1. InAlAsSb in Pmm2, +1% biaxial strain in the (001) plane: DFT-PBE lattice constant a 4.388 Å, lattice constant b 4.431 Å, lattice constant c 6.121 Å, density 4.722 g/cm³, mean distance to the nearest neighbour 2.623 Å, shortest distance from Al to its first shell of neighbours 2.556 Å
2. PbAl2ZrSe6 in No. 121: SevenNet-0 (machine-learned potential) volume 22.9 Å³/atom
3. ZnSiN2 in No. 160, lattice fixed to that of ZnGeN2: PBE+D3 (remark: without LO-TO splitting) top optical phonon 916 cm-1
4. PbBi2RuO6 in No. 25, under an applied pressure of 12 GPa: DFT (r2SCAN) volume 13.9 Å³/atom
5. Mo2SiN in No. 123: PET-OMat-S (machine-learned potential) bulk modulus 210 GPa
6. CaAl2HfO6 in I-42m: DFT (r2SCAN) energy of formation -3.39 eV/atom
7. ZnAl6SnN8 in Pm: r2SCAN+D3(BJ) (remark: doubtful: it includes the strain energy of another functional's geometry) energy of formation -1.30 eV/atom
8. Sn3Pb3Si2 in No. 156: DFT-PBEsol energy of formation 0.28 eV/atom
9. CrTi6C4Al in P-6m2: DFT (r2SCAN) volume 12.6 Å³/atom
10. Ge3SSe2 in P-3m1: DFT-PBE bulk modulus 60 GPa
11. Mn3Au3O8 in No. 155: DFT-PBEsol net moment 0.77 μB/atom
12. PbZn2PAs in No. 99: PET-OMAD-S (machine-learned potential) lowest optical phonon at the zone centre (negative if imaginary) 33.51 cm⁻¹
13. ordered MgS0.5Se0.5 in No. 115: DFT-PBE lowest optical phonon at the zone centre (negative if imaginary) 104.4 cm⁻¹
14. GaSBr, ultrathin sheet, ε_biax = -0.5% in plane: PBE0@PBE electron affinity 4.20 eV
15. K2HF in No. 123, +3% biaxial strain in (110), no Poisson relaxation: DFT (r2SCAN) lowest optical phonon at the zone centre (negative if imaginary) 87.10 cm⁻¹, mean electronic relative permittivity 2.207, long-wavelength refractive index (mean over directions) 1.486
16. SnTiTe4 in No. 164, under an applied pressure of 4.5 GPa: DFT (LDA) calculated band gap 0.00 eV
17. RbAu3S2 in No. 12: PET-MAD-S 1.6 (machine-learned potential) volume 28.5 Å³/atom
18. PtPdSi2 in Pmn21, +1% biaxial strain in the (010) plane: DFT (r2SCAN) longest distance from Pd to its first shell of neighbours 2.957 Å, strain normal to the (010) plane -0.802 %
19. InGaO3 in No. 148: HSE06@PBE calculated smallest direct gap 3.480 eV; vs experiment: InGaO3 (β-Ga2O3 type, C2/m): band gap 3.3 eV (approximate)
20. MnFeGe in No. 194, (0001) plane strained biaxially by +1%: DFT (LDA) density of states within about 0.2 eV of the Fermi level 0.806 states/eV per atom, spin polarisation near the Fermi level 4.62 %, largest spin moment on one atom 2.036 μB, energy relative to the unstrained cell 3.710 meV/atom, mean in-plane stress, positive in tension 5.298 GPa
21. Zr3CN2 in C2/m, C2/m order with 44% unlike pairs: DFT-PBE density of states within about 0.4 eV of the Fermi level 0.289 states/eV per atom
22. HgCd2Te3 in P3m1: PET-OMat-S (machine-learned potential) volume 36.6 Å³/atom
23. GaBNAs in P3m1, at 1.5 GPa: rev-vdW-DF2 density of states within about 0.2 eV of the Fermi level 0.211 states/eV per atom
24. Li6S2ClI in P4/mmm: DFT-PBE (remark: doubtful) mean electron mass 0.39 m_e
25. MoSSe, sheet: LAK calculated band gap 1.47 eV
26. VNbSe4 in No. 65, (001) plane strained biaxially by +2%: DFT-PBEsol density of states within about 0.2 eV of the Fermi level 0.748 states/eV per atom, spin polarisation near the Fermi level 16.83 %, largest spin moment on one atom 0.574 μB, energy relative to the unstrained cell 9.257 meV/atom, mean in-plane stress, positive in tension 3.411 GPa
27. PdNi3Si4 in Pm: PET-OMat-S (machine-learned potential) (remark: without LO-TO splitting) top optical phonon 404 cm-1
28. ordered HgS0.5Se0.5 in No. 166: SevenNet-0 (machine-learned potential) lowest optical phonon at the zone centre (negative if imaginary) -133.6 cm⁻¹
29. NiPt in No. 187: DFT (LDA) density of states within about 0.2 eV of the Fermi level 1.697 states/eV per atom, mean Fermi velocity 2.433 10⁵ m/s, spin polarisation near the Fermi level -70.73 %, largest spin moment on one atom 0.756 μB; vs experiment: Ni0.5Pt0.5 (alloy, Fm-3m): ordered moment 0.28 μB (for Ni, magnetic diffuse neutron scattering)
30. NbMoN2 in P-6m2: DFT-PBE (remark: doubtful: it includes the strain energy of another functional's geometry) energy of formation -0.80 eV/atom
31. h-BN in No. 194, +1% uniaxial strain parallel to [1-100]: rev-vdW-DF2 energy relative to the unstrained cell 2.234 meV/atom, uniaxial stress, positive in tension 8.226 GPa
32. GeSi3C3Sn in P3m1, at 4 GPa: DFT (LDA) density of states within about 0.4 eV of the Fermi level 0.155 states/eV per atom